We ran HSE06+D3(BJ) on CoZnI3Br (P1) and found that its atomic volume is 34.5 Å3/atom. When CdTe ((111) in-plane biaxial strain of +2%) is calculated with DFT-PBEsol, the atomic volume is 35.0 Å3/atom. Experiment gives unstrained CdTe (F-43m) a volume of 34.01 Å³/atom (diffraction).